First-principles data

## Sc2HfIn [P4/mmm]
PBEsol results
atomic volume: 22 Å3/atom

## Sr₃Hg₂P₄ (strontium mercury phosphide) [C2/m]
PET-MAD-S 1.6 (machine-learned potential) results
atomic volume: 25 Å3/atom

## monoclinic fergusonite NbLuO₄, -2% [010] uniaxial strain
r2SCAN+SOC results
atomic volume: 12 Å3/atom

## In₅PAs₄ [I4/mmm]
PET-OMat-S (machine-learned potential) results
atomic volume: 23 Å3/atom

## ZnHg₂Te₃ (zinc mercury telluride) [Cmc2₁]
Stillinger-Weber (force field) results
atomic volume: 32 Å3/atom

## ZnSe (zinc selenide) [R3m], ε_biax = +1.5% in the (0001) plane
PET-OMat-S (machine-learned potential) results
atomic volume: 24 Å3/atom
measured: unstrained ZnSe (F-43m): volume = 22.55 Å³/atom (diffraction)

## ZnCN₂ [P6₃/mmc]
PBEsol results
atomic volume: 10 Å3/atom
measured: ZnCN2 (I-42d): volume = 13.16 Å³/atom (293 K, diffraction)

## AlGaPAs [Pmm2]
PBEsol results
atomic volume: 22 Å3/atom